formula, symmetry, system, theory, remark, result, lab value
hexagonal Mn₃Sn, P6₃/mmc, "(0001) surface plane, 4.3 Å thin film", DFT (PBE), -, DOS within ~0.2 eV of EF 1.098 states/eV per atom; spin polarization near EF -55.60 %; highest spin moment of any atom 3.246 μB, -
monoclinic SnPtS₂Se₂, Pm, "two-dimensional structure, 1 layer thick", DFT (LDA), -, computed smallest valence-to-conduction band gap at the same k-point 1.283 eV, -
matlockite-type praseodymium oxychloride, -, -, RPBE+D3(BJ), -, highest spin moment of any atom 2.207 μB, -
α-dicobalt silicide, -, "(100) surface plane, 4.9 Å thin film", DFT (PBE), -, computed energy gap 0.00 eV, "bulk Co2Si (Pnma): band gap = 0 eV (metallic, no gap)"
WNbVMoO10, Pmm2, -, DFT (PBEsol), -, crystal density 5.131 g/cm^3; mean nearest-neighbour distance 1.772 Å; lattice constant a 6.879 Å; lattice parameter b 6.890 Å; lattice constant c 3.985 Å; mean nearest-neighbor distance dNN(V) 1.635 Å, -
WMoS3Se, P3m1, "Bi substituting for S (site 2 of 3), 3.7% Bi", PBE+D3(BJ), -, lattice constant a 3.188 Å; lattice constant c 12.44 Å; ⟨d⟩ from the doped site to its 3 NNs 2.829 Å; per-atom volume change ΔV/V0 1.809 %, -
rhombohedral ordered Ga₀.₅Al₀.₅P, R3m, "(112̄0) surface plane, 3.9 Å thin film", RPBE, -, conduction band minimum below the vacuum level 3.65 eV, -
orthorhombic BaPbZr₂O₆, Pmm2, "F_O (4-fold site), dopant: F, 16.7%", DFT (PBEsol), -, lattice constant a 4.180 Å; lattice parameter b 8.333 Å; lattice constant c 4.258 Å; ⟨d⟩ from the doped site to its 2 NNs 2.154 Å; per-atom volume change ΔV/V0 1.194 %, -
3C-silicon carbide, F4̄3m, -, MEAM (force field), -, V/N 10.4 Å3/atom, volume = 10.35 Å³/atom (diffraction)
ZrTa2C3, P-3m1, "(10-10) surface, 11.0 Å film", DFT (PBE), -, vacuum work function 4.53 eV, -
rhombohedral Hf₂Zr₂CN₃, R3̄m, "v_N[0] (next to 6 Zr), supercell of 32 atoms", DFT (r2SCAN), -, DOS within ~0.4 eV of EF 0.268 states/eV per atom, -
monoclinic SrAg₄PbO₄, C2, "N_O (3-fold site), site fraction 1/12", DFT (PBE), -, substitutional energy 3.96 eV, -
rhombohedral ordered InSe₀.₅S₀.₅, R3m, -, PBE+D3(BJ), -, V/N 27.8 Å3/atom, -
Li2AgBr3, C2/m, "(010) surface, 18.0 Å film", DFT (PBE), -, mean nearest-neighbour distance 2.691 Å; separation of the film's two opposite outermost atomic planes 16.06 Å; min. internuclear distance 2.471 Å, -
triclinic Cs₂Na₂SiO₄, P1̄, -, MACE-MPA-0 (machine-learned potential), -, bulk elastic modulus 31 GPa, -
orthorhombic W₂CoB₂, Immm, "(100) surface plane, 7.9 Å thin film", DFT (PBE), -, vacuum work function 4.71 eV, -
orthorhombic Ir₅Co₃Al₈, Amm2, "Pd_Ir (site 2 of 5), dopant: Pd, 10%", DFT (LDA), -, DOS within ~0.4 eV of EF 0.332 states/eV per atom; spin polarization near EF 0.65 %; total magnetic moment per cell 0.136 μB; highest spin moment of any atom 0.034 μB, -
monoclinic PtPdTe₄, P2₁/c, "(001) surface plane, 6.6 Å thin film", DFT (PBE), -, ionisation energy 4.33 eV, -
L12-ordered Au₃Cu, -, "(111) surface plane, 6.9 Å thin film", DFT (PBEsol), -, DOS within ~0.2 eV of EF 0.435 states/eV per atom, -
thortveitite (scandium disilicate), C2/m, "(110) surface plane, 5.1 Å thin film", DFT (PBEsol), -, E_surf 1.04 J m⁻², -
tetragonal SnPbSe₂, P4/mmm, -, DFT (PBEsol), -, lattice constant a 4.264 Å; lattice constant c 6.039 Å; crystal density 7.316 g/cm^3; mean nearest-neighbour distance 3.015 Å; average nearest-neighbor distance around Se (CN = 6) 3.017 Å, -
trigonal ordered GaSe₀.₂₅S₀.₇₅, P3m1, "v_S[0] (site 2 of 3), supercell of 32 atoms", PBE+D3(BJ), -, mean outward relaxation of the nearest neighbours around the defect -0.193 Å; largest host-atom relaxation distance 0.196 Å, -
orthorhombic ordered Sc₀.₅Al₀.₅N, Pna2₁, "(010) surface plane, 6.8 Å thin film", hybrid DFT (HSE06), -, computed smallest valence-to-conduction band gap at the same k-point 3.541 eV, -
orthorhombic TiW₂, Fmmm, "(001) surface plane, 6.7 Å thin film", DFT (LDA), doubtful: it includes the strain energy of another functional's geometry, E_surf 3.39 J m⁻², -